AlNaSi (P4/nmm)
functional: r2SCAN
bulk modulus: 44 GPa

N2O4IF5 (P-1)
functional: r2SCAN+rVV10
bulk modulus: 16 GPa

AlInMgSe4 (I-4)
functional: r2SCAN+rVV10
bulk modulus: 36 GPa

hexagonal In2ZnS4 (P-3m1)
functional: r2SCAN+rVV10
bulk modulus: 39 GPa

Ga2MgSc2 (P4/mbm)
functional: r2SCAN
bulk modulus: 76 GPa

Ga2Ag4Y (Cmmm)
functional: r2SCAN
bulk modulus: 92 GPa

Ag5ZnIn (P4/mmm)
functional: r2SCAN
bulk modulus: 87 GPa

Mn4MgCu3O12 (Im-3)
functional: r2SCAN+U
bulk modulus: 225 GPa

Ga2V3N (P4_132)
functional: r2SCAN
bulk modulus: 215 GPa

Al3CuMn2 (Cmmm)
functional: r2SCAN
bulk modulus: 109 GPa

Ga2CoGeO6 (C2/c)
functional: r2SCAN+U
bulk modulus: 187 GPa

CaZrIrO6 (P-31c)
functional: r2SCAN
bulk modulus: 105 GPa

IrLaGe2 (Cmcm)
functional: r2SCAN
bulk modulus: 113 GPa

Al2InSr5 (I4/mcm)
functional: r2SCAN
bulk modulus: 24 GPa

ScZnGa4 (Immm)
functional: r2SCAN
bulk modulus: 80 GPa

MoCa3O6 (P2_1/c)
functional: r2SCAN
bulk modulus: 130 GPa

TaTi3 (Imm2)
functional: r2SCAN
bulk modulus: 127 GPa

RhCoCa3O6 (P-1)
functional: r2SCAN+U
bulk modulus: 127 GPa

Cu4Gd3Ge4 (Immm)
functional: r2SCAN
bulk modulus: 104 GPa

Cu2BaGeS4 (P3_121)
functional: r2SCAN
bulk modulus: 63 GPa

Sc6Rh5 (Immm)
functional: r2SCAN
bulk modulus: 125 GPa

RuMn4Ti5 (P4/mmm)
functional: r2SCAN
bulk modulus: 85 GPa

Nb2AgSe4 (P3m1)
functional: r2SCAN+rVV10
bulk modulus: 57 GPa

Ag4SiP8 (I4_1/a)
functional: r2SCAN
bulk modulus: 81 GPa

PdRuZr4 (P4/mmm)
functional: r2SCAN
bulk modulus: 136 GPa

CrCaO4 (Cmcm)
functional: r2SCAN
bulk modulus: 46 GPa
experimental value: CrCaO4 (I41/amd): bulk modulus 103.7 GPa (powder, energy-dispersive X-ray diffraction in a diamond anvil cell)

ScCuBa2O4 (P4/mmm)
functional: r2SCAN
bulk modulus: 97 GPa

Zr2PdGa (Amm2)
functional: r2SCAN
bulk modulus: 131 GPa

CrBaN3 (P2_1/m)
functional: r2SCAN
bulk modulus: 88 GPa

Ga8Ni4Y (I4/mmm)
functional: r2SCAN
bulk modulus: 131 GPa

Sc7GeS5 (Cmcm)
functional: r2SCAN
bulk modulus: 100 GPa

PtPd2Ba2 (Immm)
functional: r2SCAN
bulk modulus: 64 GPa